First-principles data

compound & symmetry & case & observed & functional & theoretical E_gap [eV] \\
\hline
orthorhombic ordered Hg₀.₂₅Cd₀.₇₅O & Pmmm & ε = +3% along [010], all other strain components zero & - & BEEF-vdW & 0.00 \\
B-Nb₂O₅ & - & - & Nb2O5 (Pbam): band gap 3.35 eV (powder, diffuse reflectance) & DFT-HSE06 & 4.07 \\
orthorhombic Te₂Se & Cmcm & - & - & PBEsol+D3 & 0.00 \\
Y2S2Se & Immm & - & - & BEEF-vdW & 1.99 \\
hexagonal CsAgTe & P6₃/mmc & - & - & DFT (LDA) & 0.46 \\
cubic LuAg₂In & Fm-3m & in the ScAg₂In lattice & - & LDA (VWN) & 0.00 \\
tetragonal Ta₆W₄CuRh & I4/mmm & - & - & DFT (LDA) & 0.00 \\
monoclinic CdSbI & P2₁/m & - & - & SCAN+rVV10 & 0.27 \\
rhombohedral MgZnSeTe & R3m & -0.8% equibiaxial strain in (0001) & - & DFT-HSE06 & 2.48 \\
tetragonal MgNbPt₂ & P4/mmm & - & - & HSEsol & 0.00 \\
monoclinic KNaTl₂I₄ & P2/m & - & - & DFT-PBEsol & 2.62 \\
tetragonal V₄Fe & I4/m & P = 6 GPa & - & DFT-r2SCAN & 0.00 \\